Computed values

Formula	Symmetry	Case	Functional	Remark	Computed minimum direct band gap [eV]	experiment
rhombohedral AgCuCl₂	R3̄m, rhombohedral	at 4 GPa	PBE+D3	doubtful: the gap is so narrow that the bands may be crossed or inverted	0.221	-
tetragonal Cd₂SSe	P4̄m2, tetragonal	+3% biaxial strain in the (001) plane	PBEsol	-	0.563	-
GaIn3O6	Cm	-	LAK	-	1.839	-
rhombohedral ScGa₂AlO₆	R3, rhombohedral	+3% biaxial strain in the (0001) plane, other dimensions held	LDA	-	2.974	-
chalcopyrite ZnGeAs₂	-	-	PBEsol	-	0.146	band gap = 1.15 eV
α-alane (AlH₃)	-	-	PBE	-	2.301	optical gap = 3.72 eV (powder, UV-vis diffuse reflectance absorption edge)
cubic Ba₂LaPaO₆	Fm3̄m, cubic	-	PBEsol	-	3.415	-
triclinic Si₃GeN₄SeO	P1, triclinic	+1.5% biaxial strain in the (100) plane	revTPSS	-	3.806	-
brookite TiO₂	Pbca, orthorhombic	-	PBEsol	-	2.340	band gap = 3.23 eV (brookite)
orthorhombic InGaAlP₃	Imm2, orthorhombic	+3% biaxial strain in the (001) plane, other dimensions held	HSE06@PBE	-	1.960	-
trigonal SiH	P3̄m1, trigonal	-	HSE06@PBE	-	2.870	-
trigonal KAlMo₂O₈	P3̄m1, trigonal	-	GW (G₀W₀@PBE)	-	6.526	-